crystal, symmetry, case, experiment, method, remark, result
HfWTi2C4, C2/m, +3.6% shear strain between [100] and [010], -, PBE, -, calculated VBM–CBM gap 0.00 eV
Pt1 Si4 Ta3, #6, -, -, MACE-MPA-0 (machine-learned potential), doubtful: it relaxed to a cell whose proportions differ from the given one's by over 8%, K_0 193 GPa
bcc Fe, Im-3m, -, "longitudinal speed of sound = 5900 m/s (298 K), transverse speed of sound = 3240 m/s (293 K), Debye temperature = 453 K (calorimetric, fit to whole heat capacity curve)", PET-OMat-S (machine-learned potential), -, polycrystalline longitudinal elastic wave velocity v_l 5.326 km s⁻¹; shear sound speed (polycrystalline) 3.159 km s⁻¹; Debye temperature derived from elastic moduli 463.0 K
Co4 Ta1 V1, #216, -1.2% uniaxial strain along [001], -, CHGNet 0.3.0 (machine-learned potential), -, volume per atom 12.0 Å3/atom
thortveitite-type indium germanate, -, +1.5% biaxial strain in the (001) plane, -, PET-OMat-S (machine-learned potential), -, energy relative to the unstrained structure 3.109 meV per atom; mean in-plane normal stress in the tension-positive convention 2.409 GPa
ZrSi3O8, Cmmm, -, -, PBEsol, -, calculated E_g^dir 2.872 eV
kagome LuMn6Sn6, P6/mmm, +2% biaxial strain in the (0001) plane, -, PBE, -, volume per atom 18.1 Å3/atom
B8 Cr3 V3, #25, -, -, PBE, -, a-axis length 2.959 Å; cell length b 2.979 Å; lattice parameter c 13.07 Å
Cl1 N1 Pt2, #77, +1% biaxial strain in the (001) plane, -, PET-OMat-S (machine-learned potential), -, volume per atom 21.6 Å3/atom
Al2 O6 Pb1 Zr1, #123, -, -, MACE-MPA-0 (machine-learned potential), -, K_0 171 GPa
La3YO6, P3m1, +0.5% biaxial strain in the (0001) plane, -, PBE, doubtful, effective mass of electrons 1.28 m_e
WGeSi, Pm, -2% biaxial strain in the (001) plane, -, PBE, -, longest Ge–X distance (X = first-shell neighbor) 2.765 Å; (001) out-of-plane strain 0.827 %
nickel oxide, -, "2D slab, +1% biaxial strain in its plane", -, PBE, -, work function Φ 4.92 eV
ordered Ge0.5Sn0.5S0.5Te0.5, #123, -, -, PBE, -, lowest zone-center optical phonon frequency (negative if imaginary) -159.6 1/cm
defect chalcopyrite zinc thiogallate, -, +0.5% uniaxial strain along [100], -, HSE06@PBE, -, calculated VBM–CBM gap 3.45 eV
Al2 As1 In1 N2, #119, -, -, PET-OMAD-S (machine-learned potential), -, K_0 118 GPa
Li2ZnSnSe4, I-4, -1% biaxial strain in the (001) plane, "unstrained Li2ZnSnSe4 (Pc): volume = 24.45 Å³/atom (296 K, diffraction)", optB88-vdW, -, volume per atom 25.1 Å3/atom
lanthanum scandate, #156, at 8 GPa, -, r2SCAN, -, volume change -5.540 %
ScIn2GaO6, R3, -, -, LDA, -, volume per atom 11.5 Å3/atom
Ba3 O9 Sn1 Ti2, #65, at 5 GPa, -, PBE, doubtful, harmonic average of the effective mass of holes over crystal directions 1.205 m_e
ordered In0.5Al0.5Sb, #46, -, -, PBEsol, -, energy relative to the F-43m ordering -3.198 meV per atom
TaNb3As2Bi2, Cm, -, -, PBEsol, -, volume per atom 19.7 Å3/atom
lithium aluminum disulfide, #47, -, -, PBE, -, volume per atom 21.7 Å3/atom
Co1 P1 W1, #62, +1% uniaxial strain along [010], -, PBEsol, -, density of electronic states g(E) within roughly 0.4 eV on either side of the Fermi level 0.610 states/eV per atom; energy relative to the unstrained structure 0.930 meV per atom; uniaxial stress σ (positive in tension) 2.648 GPa
In3 N7 Sc4, #160, -, -, vdW-DF, -, relative energy vs. the R-3m ordering with 29% heteroatomic pairs -0.513 meV per atom
L10 PtZn, P4/mmm, -, -, PET-OMat-S (machine-learned potential), -, K_0 171 GPa
Pd2SbHg, Fm-3m, -, -, SevenNet-l3i5 (machine-learned potential), -, E_f -0.24 eV/atom
calcium phosphide, #164, +2% uniaxial strain along [11-20], -, LDA, -, effective mass of electrons 0.51 m_e
CsCl-type cesium auride, #221, -1.2% uniaxial strain along [001], "unstrained CsAu (CsCl type, Pm-3m): optical gap = 2.6 eV (298 K)", HSE06@PBE, -, calculated VBM–CBM gap 1.22 eV
rock-salt SnP, Fm-3m, +4.5% uniaxial strain along [001], "SnP (NaCl type, Fm-3m): density = 5.86 g/cm³ (high-pressure phase quenched to ambient, powder X-ray diffraction)", PBEsol, -, volumetric mass density 5.750 g/cm^3; nearest-neighbor distance averaged over all atoms 2.739 Å; minimum first-shell distance around P 2.739 Å; longest P–X distance (X = first-shell neighbor) 2.881 Å; average transverse strain -0.669 %
As2 Ge3 P4 Si3, -, "2D slab, +1% biaxial strain in its plane", -, PBEsol, doubtful, E_vac − E_VBM 5.58 eV
Cs2SeBr6, Fm-3m, -, -, GW (G0W0 from PBE), -, calculated VBM–CBM gap 3.14 eV